lead beryllium zinc telluride (PbBeZn2Te4) (space group P3m1); HLE17; directional harmonic mean hole mass ⟨1/m_h*⟩⁻¹ 0.431 m₀
HfFe4Ag (space group F-43m); r²SCAN; crystal density 10.03 g/cm3; average nearest-neighbor distance 2.586 Å; unit-cell parameter a 6.963 Å; average distance from the Ag site to its 16 nearest neighbors 2.921 Å
mercury zinc sulfide (Hg2Zn5S7) (space group I-4m2), -3% biaxial strain in the (001) plane; HSE; calculated minimum vertical band gap 1.669 eV; directional harmonic mean hole mass ⟨1/m_h*⟩⁻¹ 0.476 m₀; total energy per atom referenced to zero strain 9.789 meV/atom; average in-plane stress (tensile positive) -2.495 GPa
L10 FeNi (space group P4/mmm); WC; electronic density of states near the Fermi level (within about 0.2 eV) 0.638 states/eV per atom; average Fermi velocity 4.468 10⁵ m/s; spin polarisation in the vicinity of the Fermi level -27.19 %; maximum site-projected spin moment 2.550 Bohr magnetons; vs measured: FeNi (alloy, Fm-3m): ordered moment 2.6 μB (for Fe, neutron diffuse scattering)
Mn2Au3 intermetallic (space group I4/mmm), +1% biaxial strain in the (001) plane; GGA-PBEsol (remark: doubtful); magnetocrystalline anisotropy energy (positive for an easy axis) 0.034 meV/atom; MAE per unit volume (positive for easy-axis anisotropy) 0.335 MJ/m³
Ga3SSe2 (space group P3m1), +0.75% biaxial strain in the (0001) plane; HSE06+D3 (remark: doubtful: the cell may not be fully relaxed); calculated energy band gap 1.7 eV
CsCl-type CoSi (space group Pm-3m), -0.8% uniaxial strain along [001]; N12; average volume per atom 11 Å³ per atom
magnesium zinc molybdenum oxide (MgZnMo2O8) (space group P2), +0.75% shear strain between [010] and [001]; GGA-PBEsol; average electron effective mass 1.41 m₀
O8SiY4 (space group C2/m); SevenNet-l3i5 (machine-learned potential); ΔE_f -3.2 eV atom⁻¹
CSe2 (space group P42/mnm); PBEsol+D3; calculated minimum vertical band gap 1.995 eV
BaAl2Ti2O8 (space group P-3); r²SCAN; calculated energy band gap 5.3 eV
LaOS2Sc (space group P4/nmm), on the lattice of LaScOSe2; GGA-PBEsol; directional harmonic mean hole mass ⟨1/m_h*⟩⁻¹ 0.848 m₀; median optical transition energy E_med 4.799 eV
AsB6NP4 (space group P3m1); GFN1-xTB (tight binding); incompressibility 178 GPa
BrLu3O4 (space group P4/mmm); GGA-PBEsol; lowest ω_opt(Γ) (< 0 if imaginary) -47.30 cm⁻¹; average high-frequency dielectric constant 4.712; long-wavelength index of refraction (isotropic average) 2.171
V2Ni3 intermetallic (space group Cmcm); r²SCAN; total magnetic moment per atom 0.4 Bohr magnetons per atom
strontium magnesium sulfide (SrMgS2) (space group Pmmn); r²SCAN; calculated energy band gap 2.8 eV
vanadium nitride (VN4) (space group P-1); GGA-PBEsol (remark: not the ground state); total magnetic moment per atom 0.3 Bohr magnetons per atom
PdPtNi6 (space group P-6m2), spins alternating (0001) planes; GGA-PBEsol (remark: doubtful); electronic density of states near the Fermi level (within about 0.2 eV) 2.858 states/eV per atom
α-Na2O4U, +3% shear strain between [100] and [010]; HSE; calculated energy band gap 3.9 eV
GeSe2Sn (space group Pm), -0.75% uniaxial strain along [010]; rev-vdW-DF2; calculated minimum vertical band gap 0.614 eV
AgS2TaO7 (space group Cmcm); HSE06+D3(BJ); calculated minimum vertical band gap 3.598 eV; median optical transition energy E_med 9.296 eV
BiP3Rh4S4 (space group R3), P1 order with 50% unlike pairs; HSE; unit-cell parameter a 8.164 Å; lattice parameter c 10.08 Å; crystal density 7.269 g/cm3; average nearest-neighbor distance 2.260 Å
titanium vanadium indium germanide (TiV3In2Ge2) (space group P3m1); GGA-PBEsol; ΔE_f 0.1 eV atom⁻¹
MoO2PSr (space group P4/mmm), at 12 GPa; PBEsol+DMFT; largest long-lived d-shell local moment in the paramagnetic state 0.140 Bohr magnetons; largest equal-time local magnetic moment of any d shell 1.701 Bohr magnetons; effective mass enhancement 1.131